Benchmark for SrNb8O14 (Pbam)

Volume
- calculated, GGA-PBEsol: 12.1 Å³/atom
- calculated, HSE06: 12.17 Å³/atom
- calculated, r²SCAN: 12.31 Å³/atom
- lab: 12.34 Å³/atom (diffraction)